Computed values

Experimentally, MgP2Si (I-42d) has a band gap of 2.34 eV (chalcopyrite, UV-vis-NIR transmittance). Within LDA, chalcopyrite MgP₂Si is found to have a calculated minimum direct band gap of 1.179 eV.
Within HSE06, FeGa₃ (space group P4₂/mnm) is found to have a calculated minimum direct band gap of 1.576 eV.
Within HSE12s, Mg₂PbSrTe₄ (space group P2/m) is found to have a calculated minimum direct band gap of 1.835 eV.
CaMg₂N₆Na₂Si₂Sr (space group C2) was studied in DD-r²SCANH, where its calculated minimum direct band gap equals 4.639 eV.